Computed values

* CaGaN (P4/nmm), substitutional Zr impurity at the Ca site, sublattice concentration 1/8: PBE length of lattice vector a 3.565 Å, c-axis lattice parameter 7.429 Å, average distance from the impurity site to the 5 nearest atoms 2.272 Å, relative variation of the volume per atom -3.013 %
* HfTiVN3 (Imm2): optB88-vdW density of states within about 0.2 eV of the Fermi energy 0.516 states/eV per atom, spin polarisation of the electronic states near the Fermi level 16.00 %, largest single-site spin moment (m_max) 1.141 Bohr magnetons
* NbP (I41md), substitutional Ti impurity at the Nb site, sublattice concentration 1/18: WC theoretical ε(lowest unoccupied) − ε(highest occupied) 0.000 eV
* KBiS2 (R-3m): HSE06@PBE theoretical minimum direct band gap 2.452 eV [measured: KBiS2 (alloy, Fm-3m): band gap = 1.23 eV (diffuse reflectance)]